Zn$_3$S$_2$Se in P3m1 | DFT-r2SCAN | computed bandgap 2.12 eV
GeSi$_7$C$_8$ in P3m1, +1% uniaxial strain parallel to [0001] | DFT-r2SCAN | CBM effective mass 0.36 m_0
TaVCN in Pmm2, [100] axis strained by +1.5%, remaining dimensions unchanged | MACE-MPA-0 (machine-learned potential) | energy difference ΔE with respect to the unstrained lattice 4.316 meV/atom | stress along the uniaxial loading direction (positive for tension) 9.040 GPa
cubic LaAlO3 in Pm-3m, +1.12% shear strain between [001] and [110] | DFT-PBE | computed smallest valence-to-conduction band gap at the same k-point 3.579 eV [lab value: unstrained LaAlO3 (perovskite, R-3c): band gap = 5.6 eV]
Ge2SiN4 in P21/m | HSE06@PBE | computed smallest valence-to-conduction band gap at the same k-point 4.488 eV
Mg$_2$GeSe$_6$S, ultrathin sheet | vdW-DF | CBM effective mass 0.40 m_0
Ga$_4$PAs$_2$Sb in R3m, (0001) plane strained biaxially by +3% | GFN1-xTB (tight binding) | cell volume per atom 25.9 Å^3/atom
Ge in P43212 | PET-MAD-S 1.6 (machine-learned potential) | cell volume per atom 20.8 Å^3/atom [lab value: volume = 20.45 Å³/atom (diffraction)]
TiTaMo4 in P2/m, +0.75% biaxial strain in the (001) plane | DFT (LDA) | cell volume per atom 15.5 Å^3/atom
NbNBr in Pmn2$_1$, same cell size and shape as NbNCl | rev-vdW-DF2 | computed bandgap 0.00 eV
FeRuCo$_2$Ni$_2$ in Pm, -1% uniaxial strain parallel to [010] | DFT-PBE | net magnetization 1.14 μ_B/atom
Nb$_2$Mo$_2$Se$_5$S in Pm, (001) plane strained biaxially by +0.8% | DFT-PBE | a 6.636 angstrom | b-axis length 3.397 angstrom | c lattice constant 9.112 angstrom | mass per unit volume 6.756 g cm⁻³ | mean NN distance 2.536 angstrom | shortest bond length from Se to its first coordination sphere 2.454 angstrom
BaSnZr2O6 in I-42m | DFT-PBEsol | lowest optical-branch frequency at the BZ center (negative for an imaginary mode) -114.5 1/cm | mean high-frequency relative permittivity 6.215 | directionally averaged long-wavelength refractive index 2.493 | birefringence (n$_e$ − n$_o$) 0.029
Ta$_3$N$_5$ in Cmcm, (001) plane strained biaxially by -3.6% | DFT-PBE | longest N bond length in the first coordination shell 2.254 angstrom | out-of-plane strain ε$_⊥$ for the (001) orientation 3.195 %
Ti$_4$HgPbC$_2$ in P$\bar{6}$m2, (11$\bar{2}$0) plane strained biaxially by -1% | r2SCAN+rVV10 | D(E) averaged from about 0.2 eV below to about 0.2 eV above E$_F$ 0.352 states/eV per atom
Na$_2$TaNbO$_6$ in R3, (0001) plane strained biaxially by -1% | DFT-r2SCAN (remark: doubtful) | harmonic mean of the directional hole effective masses 4.698 m_0
WVS4 in P-6m2 | DFT-r2SCAN | D(E) averaged from about 0.2 eV below to about 0.2 eV above E$_F$ 0.168 states/eV per atom | spin polarization near E$_F$ -71.29 % | maximum local spin moment 0.948 μ_B
Hf$_2$ZrAl in Pmm2, (010) plane strained biaxially by -0.8% | DFT-PBEsol | D(E) averaged from about 0.2 eV below to about 0.2 eV above E$_F$ 0.879 states/eV per atom | Fermi-surface average of v$_F$ 2.626 10⁵ m/s | energy difference ΔE with respect to the unstrained lattice 1.611 meV/atom | average in-plane stress (tensile positive) -1.434 GPa
Pd$_3$Ni$_3$GeSi$_2$ in Pm, +3% uniaxial strain parallel to [100] | DFT-PBEsol | cell volume per atom 12.8 Å^3/atom
mohite (Cu$_2$SnS$_3$), (001) plane strained biaxially by -1% | DFT-PBEsol | a 6.539 angstrom | b-axis length 11.32 angstrom | c lattice constant 6.672 angstrom | mass per unit volume 4.874 g cm⁻³ | mean NN distance 2.290 angstrom | shortest bond length from Cu to its first coordination sphere 2.263 angstrom [lab value: Cu2SnS3 (Cc): a = 6.66, b = 11.54, c = 6.66 Å (powder, XRD, on the paper's own axes); unstrained Cu2SnS3 (monoclinic, Cc): density = 4.708 g/cm³ (single crystal, X-ray density)]
fcc Cu | DFT-PBEsol (remark: doubtful) | mass per unit volume 9.290 g cm⁻³ [lab value: density = 8.92 g/cm³ (cubic, 293 K)]
InAlAsN in Pmm2 | DFT-PBE (remark: doubtful: the k-mesh, or the interpolation on it, may be too coarse) | D(E) averaged from about 0.2 eV below to about 0.2 eV above E$_F$ 0.273 states/eV per atom
telluronevskite (Bi$_3$TeSe$_2$) | DFT (LDA) | computed bandgap 0.00 eV
Co2PtPd in Cmmm | DFT-PBE | D(E) averaged from about 0.2 eV below to about 0.2 eV above E$_F$ 1.195 states/eV per atom | Fermi-surface average of v$_F$ 3.129 10⁵ m/s | spin polarization near E$_F$ -69.67 % | maximum local spin moment 1.907 μ_B